First-principles data

According to PBE, L11 silver antimony telluride has a N(E) within ~0.2 eV of EF of 0.262 states/eV per atom and a mean magnitude of the group velocity on the Fermi surface of 7.013 10⁵ m/s. At the GFN1-xTB (tight binding) level, hexagonal GeC (germanium carbide) (P63/mmc) (remark: doubtful: it relaxed to a cell whose proportions differ from the given one's by over 8%) shows a hole effective mass (harmonic mean over directions) of 0.710 mₑ. At the PBEsol level, tetragonal FeCo2Ni (P4/mmm) shows a magnetic moment of 1.6 μB/atom. At the PET-OMat-S (machine-learned potential) level, C15 ZrMn2 (Fd-3m) shows a mean atomic volume of 14 Å3/atom. At the RPBE level, magnetite (Fe3O4) (Fd-3m) shows a N(E) within ~0.4 eV of EF of 0.472 states/eV per atom and a maximum local spin moment of 3.569 μB. In the lab, Fe3O4 (Fd-3m) shows an ordered moment of 3.82 μB (single crystal, for Fe, 298 K, A (tetrahedral) site, 1.2% Ti, room temperature uncertain). At the PET-OMat-S (machine-learned potential) level, rhombohedral In2GeGa2Te5 (R3m) ((0001) biaxial strain, ε = -0.5%) shows a mean atomic volume of 28 Å3/atom. At the SevenNet-l3i5 (machine-learned potential) level, monoclinic SnSi5C6 (Cm) (+1.5% axial strain along [001] at fixed cross-section) shows an E_strained − E_unstrained of 3.375 meV per atom and a uniaxial stress (tension positive) of 6.262 GPa. According to PBE, Mg4ZnS5 (C2/m) has a speed of sound (shear waves, polycrystal) of 4.015 km/s and a Debye temperature from elastic constants of 509.4 K. According to PBE, a sheet of Ge2NBr (remark: doubtful: the result may owe much to the strain of another method's geometry) has a valence band maximum below the vacuum level of 5.1 eV. At the r2SCAN level, cubic ordered Si0.375Ge0.625 (P-43m) shows a frequency of the lowest Γ-point optical mode (negative values denote imaginary frequencies) of 94.55 cm^-1. According to PBEsol, orthorhombic SrYCo4C4 (F222) ((001) biaxial strain, ε = -1%) has a theoretical band gap of 0.0 eV. At the LDA level, trigonal ordered GaTe0.5Se0.25S0.25 (P3m1) ((0001) biaxial strain, ε = -2.4%) shows a mean atomic volume of 25 Å3/atom. According to PET-OMAD-S (machine-learned potential), In3Sb (Pmm2) (-3.6% biaxial strain in the (100) plane) (remark: doubtful: it relaxed to a cell whose proportions differ from the given one's by over 8%) has an E_strained − E_unstrained of 8.426 meV per atom and a half-trace of the in-plane stress tensor (compression negative) of -1.228 GPa. According to rev-vdW-DF2, AlCoGeN (P-6m2) (at 1.5 GPa) has a mean atomic volume of 13 Å3/atom. At the PBE level, In2PSb (P-4m2) shows a shear modulus (VRH average) of 23.57 GPa, a VRH Young's modulus of 60.38 GPa, an elastic constant C11 of 82.01 GPa, an elastic constant C12 of 20.64 GPa, an elastic constant C13 of 34.85 GPa and an elastic constant C33 of 68.34 GPa. According to SevenNet-0 (machine-learned potential), Ga2PSb (P-4m2) (P-4m2 order with 50% unlike pairs) has a formation energy of -0.2 eV per atom. According to PBEsol, monoclinic SnGe2 (C2/m) has a mean atomic volume of 27 Å3/atom. According to PBEsol, C14 HfFe2 (P63/mmc) (at 15 GPa) has a theoretical band gap of 0.0 eV. According to PET-OMat-S (machine-learned potential), orthorhombic Cu4In3Sn (Pmm2) (uniaxial [100] strain of +2%) has a mean atomic volume of 18 Å3/atom. According to LDA, rock-salt magnesium oxide ((001) biaxial strain, ε = +0.8%) has a mean atomic volume of 9 Å3/atom. In experiments on unstrained MgO (Fm-3m), the volume is 9.35 Å³/atom (300 K, diffraction). According to PBE, BaSbBr (Fmmm) has a theoretical band gap of 0.0 eV. According to PBEsol, orthorhombic FePb3S4 (Cmmm) has a formation energy of -0.3 eV per atom. At the MACE-MPA-0+D3(BJ) (machine-learned potential) level, tetragonal LaAgTi2O6 (P4/mmm) shows a shear modulus (VRH average) of 85.04 GPa, a VRH Young's modulus of 223.6 GPa, an elastic constant C11 of 339.1 GPa, an elastic constant C12 of 112.0 GPa, an elastic constant C13 of 145.4 GPa and an elastic constant C33 of 327.6 GPa. At the PBEsol level, orthorhombic ordered Hf0.75Ti0.25O2 (Immm) (uniaxial [100] strain of -1.5%) shows a mean atomic volume of 12 Å3/atom. According to r2SCAN, trigonal WSi3C4 (P3m1) has a mean atomic volume of 11 Å3/atom. At the rev-vdW-DF2 level, CsCl-type HfOs ((111) biaxial strain, ε = +1%) shows a N(E) within ~0.2 eV of EF of 0.139 states/eV per atom, an E_strained − E_unstrained of 4.245 meV per atom and a half-trace of the in-plane stress tensor (compression negative) of 4.025 GPa. At the PBEsol level, MoSi2-type Hf2Cu (I4/mmm) ((001) biaxial strain, ε = +1.6%) shows a mean atomic volume of 18 Å3/atom. As measured, unstrained Hf2Cu (I4/mmm) has a volume of 18.64 Å³/atom (diffraction). According to LDA+SOC, cubic sodium tantalate (Pm-3m) (pressure: 8 GPa) (remark: doubtful) has a hole effective mass (harmonic mean over directions) of 1.563 mₑ. According to SCAN, tetragonal Nb4N3 has a N(E) within ~0.2 eV of EF of 0.349 states/eV per atom. At the HSE06@PBE level, monoclinic ordered MoS1.5Se0.25Te0.25 (Pm) (pressure: 2 GPa) shows a theoretical direct band gap of 1.608 eV. According to PBE, trigonal CaZrO3 (calcium zirconate) (P3m1) ((0001) biaxial strain, ε = +1%) has a theoretical direct band gap of 3.457 eV. At the BLYP level, rhombohedral Al2NP (R3m) shows a frequency of the lowest Γ-point optical mode (negative values denote imaginary frequencies) of 159.2 cm^-1.